First-principles data

hexagonal Ta2NbVN4 (P-6m2, No. 187), (11-20) face, film thickness 4.3 Å
functional: r²SCAN
mean NN distance: 2.052 angstrom
slab thickness d between the centres of the outermost atoms: 2.826 angstrom
shortest interatomic distance: 1.967 angstrom

ZrNiGe (Pnma), (100) surface, 6.5 Å film
functional: r²SCAN
mean NN distance: 2.441 angstrom
slab thickness d between the centres of the outermost atoms: 6.074 angstrom
shortest interatomic distance: 2.311 angstrom

rhombohedral Ta2Nb5Co6 (R-3m, No. 166), (10-11) face, film thickness 4.2 Å
functional: r²SCAN
mean NN distance: 2.505 angstrom
slab thickness d between the centres of the outermost atoms: 3.454 angstrom
shortest interatomic distance: 2.416 angstrom

orthorhombic TaNb3C2 (Pmn21, No. 31), point defect V_C^{×} (next to 4 Nb and 2 Ta), 24-atom supercell, elemental reference states
functional: HSE
remark: doubtful: it includes the strain energy of another functional's geometry
E_form: 3.57 eV

monoclinic Cd3SSe2 (Cc, No. 9)
functional: HSE
formation energy: -0.77 eV atom⁻¹

Hg4SeS3 (Pm)
functional: LDA
harmonic average of the effective mass of holes over crystal directions: 0.738 m_e

tetragonal CaGa4 (I4/mmm, No. 139), (1 0 0) face, film thickness 6.5 Å
functional: r²SCAN
surface energy γ: 0.77 J m⁻²

chalcopyrite AgGaS2, point defect Ge_Ag, substituted fraction x = 1/8
functional: PBEsol+D3
calculated maximum gap around the Fermi energy: 0.821 eV
calculated energy separation between the highest filled and lowest empty states: 0.000 eV
experimental value: undoped AgGaS2 (chalcopyrite, I-42d): band gap 2.75 eV

orthorhombic Nb3B4 (Immm, No. 71)
functional: PET-OMAD-S (machine-learned potential)
cell volume per atom: 10.3 Å^3/atom
experimental value: volume 10.97 Å³/atom (diffraction)

monoclinic Sb4As2Te3S (Cm, No. 8)
functional: r2SCAN-L
remark: doubtful: so small a gap may close between the k-points
calculated bandgap energy: 0.02 eV

tetragonal HfTi5N6 (P4/mmm, No. 123), point defect O_N (site 3 of 4), substituted fraction x = 1/24
functional: HSE
density of states within about 0.4 eV of the Fermi energy: 0.320 states/eV per atom

tetragonal La2Pd3RuGe4 (P-4m2, No. 115), point defect V_Ge^{×} (site 1 of 3), 30-atom supercell, elemental reference states
functional: PET-OMat-S (machine-learned potential)
E_form: 1.16 eV

trigonal La2Rh3PdSn2 (P3m1, No. 156)
functional: OFR2
density of states within about 0.4 eV of the Fermi energy: 0.594 states/eV per atom

beta-PbO (Pbcm), Re substituting for Pb, 1 in 16
functional: rVV10
remark: doubtful
energy of substitution: 2.45 eV

rhombohedral TiCu9In2 (R-3m, No. 166), point defect Ge_In, substituted fraction x = 1/8
functional: r²SCAN
remark: doubtful
energy of substitution: 0.59 eV

BaRa2Al3Si3H3 (R3)
functional: SCAN
calculated bandgap energy: 1.03 eV